Calculated properties

## V2CAs in P63/mmc
r²SCAN results
ρ: 6.66 g/cm3
E$_{hull}$ (compound itself excluded from the hull): 14 meV/atom
cohesive energy: 5.56 eV atom⁻¹
electronic density of states at the Fermi level N(E$_F$): 0.59 per eV per atom
lab value: density = 6.63 g/cm³ (theoretical density from lattice parameters)

## LaRhGa$_4$Ge$_2$ in P4/mmm, tetragonal
r²SCAN results
r2SCAN pairing gap variation over the Fermi surface, with spin-orbit correction if any: 23 %
r2SCAN London penetration depth λ$_L$ in the clean limit, including any SOC correction: 68 nm
clean-limit coherence length (r2SCAN, with any SOC correction): 185 nm
λ$_{ep}$⟨(ħω)²⟩ in r²SCAN, including any correction for spin–orbit coupling: 131 meV²
r2SCAN logarithmically averaged phonon energy ħω_log, with the spin-orbit coupling correction if any: 9.6 meV

## chalcopyrite AgAlSe$_2$ in I$\bar{4}$2d, tetragonal
r²SCAN results
ρ: 4.94 g/cm3
E$_{hull}$ (compound itself excluded from the hull): -49 meV/atom
cohesive energy: 3.62 eV atom⁻¹
lab value: density = 5.07 g/cm³ (chalcopyrite, X-ray)

## IrCu$_2$Ga$_7$ in P4/mnc, tetragonal, (111) face
r²SCAN results
surface energy σ: 0.90 J/m2

## LaLuAl$_4$ in F$\bar{4}$3m, cubic
r²SCAN+rVV10 results
r2SCAN full-QHA average linear CTE at 300 K: 12.1 ppm/°C
proportion of the positive part of the thermal expansion coefficient α at 300 K cancelled by phonons with Grüneisen parameter γ < 0, from r2SCAN with van der Waals corrections: 0.00 %

## Sc$_2$PtGe in P2$_1$/m, monoclinic, (012) face
r²SCAN results
surface energy σ: 1.23 J/m2

## EuAl$_2$S$_4$ in Cccm, orthorhombic
r²SCAN results
remark: the magnetic order is undecided
maximum local magnetic moment: 6.89 Bohr magnetons
magnetic polarization J: 0.51 T
energy gain of the FM state over the most stable alternative spin configuration: 0.0 meV per magnetic atom

## Y4Ni2InSi4 in C2/m
r²SCAN+rVV10 results
mean atomic volume: 18.9 Å³/atom

## LaCu$_3$ in Cmcm, orthorhombic
r²SCAN results
formation energy from the elements: -0.14 eV atom⁻¹

## pyrite-type MgSe$_2$
r²SCAN results
lattice thermal conductivity κ$_a$ at 300 K from r2SCAN BTE calculations: 6.42 W/m-K
lattice thermal conductivity along the b axis at 300 K (BTE, r2SCAN): 6.42 W/m-K
c-axis lattice thermal conductivity at 300 K from the Boltzmann transport equation with r2SCAN: 6.42 W/m-K
mean free path above which phonons carry half of the heat at 300 K (Boltzmann transport, r²SCAN): 38.0 nm
average LTC at 300 K excluding isotope scattering, from r2SCAN Boltzmann transport calculations: 6.84 W/m-K
τ$_{4ph}$⁻¹/τ$_{tot}$⁻¹ for heat-carrying modes (r2SCAN-BTE, T = 300 K): 8.9 %

## BaZnCl$_4$ in Pbcn, orthorhombic
Boltzmann equation in r²SCAN results
off-diagonal fraction κ$_{OD}$/κ$_L$ at 300 K (BTE, r2SCAN): 25.00 %
κ$_{ph}$ anisotropy ratio (max/min, 300 K, r2SCAN-BTE): 1.52
worst-direction phonon thermal conductivity k$_{ph}$ at 300 K (Boltzmann transport, r2SCAN): 0.62 W/m-K
average relative linewidth ⟨Γ/ω⟩ at 300 K from the r2SCAN phonon Boltzmann equation: 5.00 %
isotropic average of the lattice thermal conductivity at 300 K at the r2SCAN level: 0.75 W/m-K

## NOCl in P2$_1$/c, monoclinic
optB86b-vdW results
ρ: 1.93 g/cm3
E$_{hull}$ (compound itself excluded from the hull): 117 meV/atom

## Sr2CuCoN2 in P42/mnm, (001) surface
r²SCAN results
surface energy σ: 1.20 J/m2

## Ba(BF$_4$)F in Pmn2$_1$, orthorhombic
r²SCAN results
mean atomic volume: 13.6 Å³/atom

## InGeCl$_3$ in R3c, rhombohedral
r²SCAN results
mean atomic volume: 31.1 Å³/atom

## ilmenite-type MgGeO3 in R-3
r²SCANh results
calculated minimum direct band gap: 6.06 eV
calculated band-gap energy (incl. SOC): 5.92 eV
ρ: 5.01 g/cm3
E$_{hull}$ (compound itself excluded from the hull): 9 meV/atom
lab value: density = 4.97 g/cm³ (ilmenite); MgGeO3 (Pbca): optical gap = 5.68 eV (polycrystal, 295 K, diffuse reflectance)